At the r2SCAN level, HfVO4 [I4_1md, tetragonal] shows a DOS within ~0.4 eV of E_F of 0.264 states/eV per atom, a spin polarization near the Fermi level of 99.93 % and a maximum local spin moment of 1.032 μ_B.
According to PBE, SrRuO3 [Pnma, orthorhombic] has a DOS within ~0.4 eV of E_F of 0.832 states/eV per atom.
At the PBEsol level, NbMo3N4 [P-3m1, trigonal] shows a DOS within ~0.4 eV of E_F of 0.449 states/eV per atom.
At the PBE level, Sc8P3I3 [C2/m] (-1.5% uniaxial strain along [001]) shows a DOS within ~0.4 eV of E_F of 0.796 states/eV per atom, an energy relative to the unstrained structure of 0.978 meV per atom and a uniaxial stress (+ tensile, − compressive) of -0.901 GPa.
According to optB86b-vdW, Zn6B2C3O3 [Pmm2, orthorhombic] has a DOS within ~0.4 eV of E_F of 0.179 states/eV per atom.
At the PBEsol level, MoWAl2N4 [P3m1, trigonal] shows a DOS within ~0.4 eV of E_F of 0.582 states/eV per atom.
At the r2SCAN level, Sc7Cl10 [C2/m, monoclinic] (-1% equibiaxial strain in (001)) shows a DOS within ~0.4 eV of E_F of 0.449 states/eV per atom.
According to PBEsol, CdMn2O3 [C2/m] (no spin) has a DOS within ~0.4 eV of E_F of 1.051 states/eV per atom and an E − E_FM (FM-initialized reference) of 505.1 meV per Mn atom.
According to LAK, Al3P5N8 [Pmm2, orthorhombic] has a DOS within ~0.4 eV of E_F of 0.234 states/eV per atom.
According to PBEsol, LaAl2B [P6_222, hexagonal] (+2% strain applied along the [11-20] axis) has a DOS within ~0.4 eV of E_F of 0.484 states/eV per atom.
According to PBEsol, CrGa2O4 [Fd-3m, cubic] (remark: not the ground state; doubtful) has a DOS within ~0.4 eV of E_F of 0.491 states/eV per atom.
According to LDA, Ta2NbP3 [Ima2, orthorhombic] (remark: doubtful) has a DOS within ~0.4 eV of E_F of 0.359 states/eV per atom.
At the rev-vdW-DF2 level, FeNbTe4 [Pm, monoclinic] (under biaxial strain of +3% in the (001) plane, other dimensions fixed) shows a DOS within ~0.4 eV of E_F of 0.759 states/eV per atom and a half-trace of the in-plane stress tensor (compression negative) of 3.357 GPa.
At the PBE level, RuIrCo [P3m1, trigonal] (+2% strain applied along the [11-20] axis) shows a DOS within ~0.4 eV of E_F of 1.210 states/eV per atom and a maximum local spin moment of 1.399 μ_B.
At the PBEsol level, NbV4C3 [P6_3/mmc, hexagonal] (at p = 5 GPa) shows a DOS within ~0.4 eV of E_F of 0.595 states/eV per atom.
At the PBEsol level, Pb2SnNb3O9 [P-3m1, trigonal] (+2% strain along [11-20], no Poisson relaxation) shows a DOS within ~0.4 eV of E_F of 0.362 states/eV per atom, an energy relative to the unstrained structure of 3.907 meV per atom and a uniaxial stress (+ tensile, − compressive) of 4.769 GPa.
At the r2SCAN+D3(BJ)-ATM level, Nb2W2SSe7 [P3m1] shows a DOS within ~0.4 eV of E_F of 0.364 states/eV per atom.
At the LDA level, Mn3O4 [F-43m, cubic] shows a DOS within ~0.4 eV of E_F of 0.706 states/eV per atom, a spin polarization near the Fermi level of 53.50 % and a maximum local spin moment of 4.305 μ_B. In experiments on Mn3O4 (hausmannite, I41/amd), the ordered moment is 3.64 μB (for Mn, 4.7 K, octahedral B site).
According to revPBE, rhombohedral Bi [R-3m, rhombohedral] (remark: doubtful) has a DOS within ~0.4 eV of E_F of 0.192 states/eV per atom.
At the r2SCAN level, Heusler LiAg2Sn [Fm-3m] (remark: doubtful) shows a DOS within ~0.4 eV of E_F of 0.228 states/eV per atom.
According to r2SCAN, Zr5CuSn3 [P6_3/mcm, hexagonal] (+1.5% strain applied along the [0001] axis) has a DOS within ~0.4 eV of E_F of 0.755 states/eV per atom, an energy relative to the unstrained structure of 2.620 meV per atom and a uniaxial stress (+ tensile, − compressive) of 2.713 GPa.
At the BLYP level, antiperovskite Mn3GaC (in the ferromagnetic phase) shows a DOS within ~0.4 eV of E_F of 0.869 states/eV per atom, a spin polarization near the Fermi level of -29.91 % and a maximum local spin moment of 1.315 μ_B. When Mn3GaC (Pm-3m) is measured, the ordered moment is 1.8 μB (for Mn, neutron diffraction).
At the LDA level, W2GeSi3 [Pm] (-3% uniaxial strain along [001]) shows a DOS within ~0.4 eV of E_F of 0.159 states/eV per atom.
At the PBEsol level, NbWMo2Se8 [Pmm2, orthorhombic] (+3% equibiaxial strain in (010)) (remark: doubtful) shows a DOS within ~0.4 eV of E_F of 0.265 states/eV per atom.